Simulation summary

Ti$_3$Nb$_2$VN$_6$ (Amm2), (001) in-plane biaxial strain of +3%, no out-of-plane cell relaxation by DFT-r2SCAN -> density of states within about 0.4 eV of the Fermi level 0.470 states/eV per atom, energy relative to the unstrained cell 38.10 meV/atom, mean in-plane stress, positive in tension 19.70 GPa
H-LaBO3 (P21/m) by DFT-HSE06 -> calculated band gap 6.22 eV
Cd2SSe (P3m1), +0.5% biaxial strain in the (0001) plane by DFT-PBEsol -> calculated band gap 0.51 eV
InS (P63/mmc), started as wurtzite by PET-OMAD-S (machine-learned potential) (remark: doubtful: it includes the strain energy of another functional's geometry) -> formation energy -0.34 eV/atom [experimental value: InS (Pnnm): formation enthalpy -138 kJ/mol]
NaZnAs (P4/nmm), +1.5% biaxial strain in the (001) plane by DFT-PBE (remark: without LO-TO splitting) -> highest zone-center phonon 212 cm-1
InSc$_3$O$_6$ (Pm) by DFT-r2SCAN -> electron effective mass 0.52 m_e
Ta$_2$VC$_3$ (I4/mmm), -0.75% equibiaxial strain in (001) by DFT-PBE -> density of states within about 0.2 eV of the Fermi level 0.384 states/eV per atom, energy relative to the unstrained cell 2.940 meV/atom, mean in-plane stress, positive in tension -6.254 GPa
orthorhombic germanium monosulfide, +2.4% equibiaxial strain in (100) by DFT (LDA) -> hole mass (harmonic mean over directions) 0.402 m_e, energy relative to the unstrained cell 7.165 meV/atom, mean in-plane stress, positive in tension 2.586 GPa [experimental value: unstrained GeS (orthorhombic layered, Pnma): hole mass 1.59 m_e (along b, 77 K, ARPES)]
SnZrSe2Te2, sheet, +2.4% biaxial strain in its plane by MS2 -> work function 5.78 eV
defect chalcopyrite mercury gallium selenide (I$\bar{4}$) by DFT-PBE -> lattice constant a 5.873 Å, lattice constant c 11.01 Å, density 5.737 g/cm³, mean distance to the nearest neighbour 2.492 Å [experimental value: a = 5.7 Å, density 6.18 g/cm³ (defect chalcopyrite)]
Ni$_2$GeSi (Pmc2$_1$), -3.6% uniaxial strain parallel to [100] by DFT-PBEsol -> lattice constant a 3.297 Å, lattice constant b 5.701 Å, lattice constant c 5.286 Å, density 7.290 g/cm³, mean distance to the nearest neighbour 2.292 Å, shortest distance from Si to its first shell of neighbours 2.268 Å
Zn$_2$NBr (P3m1) by vdW-DF-cx -> volume 17.7 Å³/atom
Rb$_2$TaNbO$_6$ (Pmm2) by DFT-PBEsol -> formation energy -2.63 eV/atom
Fe2CoPd (P4/mmm), -1.2% biaxial strain in the (001) plane by DFT-PBE -> volume 12.6 Å³/atom
CdZnSSe (P3m1), (0001) in-plane biaxial strain of +1%, no out-of-plane cell relaxation by DFT-PBE -> energy relative to the unstrained cell 1.476 meV/atom, mean in-plane stress, positive in tension 1.187 GPa
cuprokalininite (copper thiochromite), initial space group I41/amd by DFT (LDA) (remark: doubtful: it includes the strain energy of another functional's geometry) -> formation energy -0.64 eV/atom
ZrTiN$_2$ (P$\bar{6}$m2), (0001) in-plane biaxial strain of +1.5%, no out-of-plane cell relaxation by DFT-PBEsol -> density of states within about 0.2 eV of the Fermi level 0.268 states/eV per atom, energy relative to the unstrained cell 9.215 meV/atom, mean in-plane stress, positive in tension 9.490 GPa
Sc2O3 (C2/m), -1.2% uniaxial strain along [001] by PET-OMat-S (machine-learned potential) -> energy relative to the unstrained cell 1.077 meV/atom, uniaxial stress, positive in tension -2.359 GPa
LaCrTeO$_6$ (P$\bar{3}$1c), ε = +2.25% along [11$\bar{2}$0], all other strain components zero by DFT-r2SCAN -> magnetic moment 0.33 μB/atom
BiGe$_2$SbTe$_5$ (P3m1) by rVV10 (remark: without LO-TO splitting) -> highest zone-center phonon 156 cm-1
ZrTa$_2$C$_3$ (Immm) by DFT-PBE -> lattice constant a 3.209 Å, lattice constant b 4.546 Å, lattice constant c 9.641 Å, density 11.55 g/cm³, mean distance to the nearest neighbour 2.249 Å
GaAlAsSb (R3m), +3% shear strain between [1-100] and [11-20] by SevenNet-l3i5+D3(BJ) (machine-learned potential) -> lowest optical phonon at the zone centre (negative if imaginary) 58.30 cm⁻¹
thortveitite-type indium disilicate, -1% equibiaxial strain in (001) by DFT-PBEsol -> volume 11.9 Å³/atom [experimental value: unstrained In2Si2O7 (C2/m): volume 11.89 Å³/atom (300 K, diffraction)]
WZrS3Se (P3m1), +2.4% biaxial strain in the (0001) plane by r²SCAN+D3(BJ) -> calculated band gap 0.00 eV